Computed values

| Crystal | Symmetry | Case | Theory | Mean atomic volume [A^3/atom] | measured |
|---|---|---|---|---|---|
| cubic PdTiF6 | Fm-3m, #225 | - | r2SCAN | 16 | - |
| monoclinic RaMnFe2O6 | Cm, #8 | - | r2SCAN | 15 | - |
| tetragonal NaLi2PO4 | I-42m, #121 | - | HSE06 | 10 | NaLi2PO4 (Pnma): volume = 10.57 Å³/atom (diffraction) |
| colquiriite-type LiCaVF6 | P-31c, #163 | - | r2SCAN | 12 | - |
| LiSbSe2 | Cm | - | r2SCAN | 24 | - |
| rhombohedral La2NbReN6 | R3, #146 | - | r2SCAN+rVV10 | 13 | - |
| rhombohedral KNbO3 | R3m, #160 | - | r2SCAN | 13 | KNbO3 (P4mm): volume = 12.98 Å³/atom (diffraction) |
| cubic CrMoF6 | Fm-3m, #225 | - | r2SCAN | 15 | - |
| Lu2NiGe6 | Amm2 | - | r2SCAN | 18 | - |
| SmSI | Pca21 | - | PBE | 30 | SmSI (R-3m): volume = 32.46 Å³/atom (diffraction) |
| rhombohedral Pt2Te3 | R-3m, #166 | non-spin-polarized | optB86b-vdW | 24 | - |
| tetragonal Ba2CdAs2 | I4/mmm, #139 | - | r2SCAN | 38 | Ba2CdAs2 (Cmc21): volume = 32.18 Å³/atom (150 K, diffraction) |